Simulation summary

Calculations on Cd4SeTe3 [Cm] (biaxially strained by -1.2% in the (100) plane) with DFT-PBEsol yield a calculated smallest direct gap of 0.335 eV.
With HSE06@PBE, we obtain for Al2GaYN4 [C2/m] (+0.5% uniaxial deformation along [100]) a calculated smallest direct gap of 3.156 eV.
With DFT (LDA), we obtain for Ge3Si7 [Cm] (biaxially strained by -2% in the (100) plane) a calculated smallest direct gap of 0.738 eV.
With HSEsol, we obtain for an atomically thin sheet of Al6Se5S (biaxial strain ε∥ = +2%) a calculated smallest direct gap of 2.682 eV.
Calculations on TiZrS4 [P-3m1] (-2.4% biaxial strain in the (0001) plane) with DFT (LDA) (remark: doubtful: the gap is so narrow that the bands may be crossed or inverted) yield a calculated smallest direct gap of 0.364 eV.
Calculations on BAl3As4 [Amm2] (biaxially strained by +3% in the (100) plane) with DFT (LDA) (remark: doubtful: the gap is so narrow that the bands may be crossed or inverted) yield a calculated smallest direct gap of 0.112 eV.
Calculations on ZrCs2I6 [Fm-3m] (biaxially strained by -1.6% in the (001) plane) with DFT-PBEsol yield a calculated smallest direct gap of 1.560 eV.
With DFT-PBE, we obtain for B-type Sc2O3 (+4.5% uniaxial deformation along [001]) a calculated smallest direct gap of 3.736 eV. Experiment gives unstrained Sc2O3 (Ia-3) a band gap of 6.0 eV (approximate).
With PBE+D3(BJ), we obtain for AgBiPCl [Pmn21] (+0.75% uniaxial strain along [100]) a calculated smallest direct gap of 0.702 eV.
Calculations on WMo3Te8 [Pmm2] (+1.6% biaxial strain in the (010) plane) with HSE06@PBE yield a calculated smallest direct gap of 1.326 eV.
Calculations on Ti3HfO8 [C2/m] with DFT-PBE yield a calculated smallest direct gap of 1.912 eV.
Calculations on wurtzite BeTe [P63mc] with PBE+SOC yield a calculated smallest direct gap of 3.062 eV. Experiment gives BeTe (zinc blende, F-43m) a smallest direct gap of 4.1 eV (300 K, optical reflection).
Calculations on an atomically thin sheet of Al2SeS (biaxial strain ε∥ = +1%) with HSE06@PBE yield a calculated smallest direct gap of 3.513 eV.
Calculations on Mo2SSe3 [P-3m1] (biaxially strained by +1.6% in the (0001) plane) with HSE06@PBE yield a calculated smallest direct gap of 1.714 eV.
With r²SCAN+rVV10, we obtain for Zn3GeO4 [R3m] (biaxially strained by -0.5% in the (0001) plane) a calculated smallest direct gap of 1.172 eV.
With rSCAN, we obtain for SiGe15 [P3m1] (remark: doubtful: the gap is so narrow that the bands may be crossed or inverted) a calculated smallest direct gap of 0.139 eV.
With HSE06@PBE, we obtain for GaAlInN3 [Cm] a calculated smallest direct gap of 2.274 eV.
With vdW-DF, we obtain for Sr3V2O8 [R-3m] (+2.4% uniaxial strain along [0001]) a calculated smallest direct gap of 3.625 eV. Experimentally, unstrained Sr3V2O8 (R-3m) has a band gap of 3.75 eV (powder, UV-vis diffuse reflectance).
Calculations on demicheleite-(Br) (BiSBr) [Pnma] (+3% biaxial strain in the (100) plane) with PBE+D3 yield a calculated smallest direct gap of 1.726 eV. As measured, BiSBr (Pnma) has a smallest direct gap of 2.03 eV (film, photothermal deflection spectroscopy).
Calculations on TiHfPb2O6 [P4mm] with PBEsol+U yield a calculated smallest direct gap of 2.259 eV.
Calculations on orthorhombic PbCl2 with HSE06@PBE (remark: doubtful: the k-points may have missed a band edge, or a crossing of bands) yield a calculated smallest direct gap of 5.003 eV. In the lab, it shows a band gap of 4.88 eV (orthorhombic, 298 K).
Calculations on VBiSe4 [P2_1/m] (starting from the P21 structure) with PBE+D3(BJ) yield a calculated smallest direct gap of 0.753 eV.
With DFT (r2SCAN), we obtain for GeSi5 [I-4m2] (biaxially strained by -1.5% in the (001) plane) a calculated smallest direct gap of 0.856 eV.
With DFT (LDA), we obtain for GaLuO3 [R-3] a calculated smallest direct gap of 3.817 eV.